DFT results

* half-Heusler AsCoZr, +1.2% biaxial strain in the (001) plane: r²SCAN volume 16.6 Å³ per atom
* YNiGa2Al4 (space group P4/mmm): GGA-PBEsol volume 17.0 Å³ per atom
* AgAl (space group Pmmn): LDA volume 15.7 Å³ per atom; vs measured: AgAl (R-3m): volume 17.18 Å³/atom (diffraction)
* H₆OsTh (space group R3̄m): LDA volume 8.2 Å³ per atom
* AgAu₃Nb (space group Cm): r2SCAN+SOC volume 17.3 Å³ per atom
* Ag₃S₂Se₂V (space group Cmm2): SevenNet-0 (machine-learned potential) volume 28.5 Å³ per atom
* GeNTi₂ (space group P6₃/mmc): HSE03+SOC volume 12.6 Å³ per atom
* Cr₄MoSc (space group F4̄3m): PET-OMat-S (machine-learned potential) volume 13.8 Å³ per atom
* AgCuHgSnTe₄ (space group I4̄), at 2 GPa: r2SCAN+rVV10+SOC volume 30.2 Å³ per atom
* Au₄Mn (space group C2/m): GGA-PBEsol (remark: not the ground state) volume 16.5 Å³ per atom
* As₂In₅P₃ (space group I4̄m2): LDA volume 25.6 Å³ per atom
* Pd₃Se₂ (space group R32): r2SCAN+SOC volume 18.9 Å³ per atom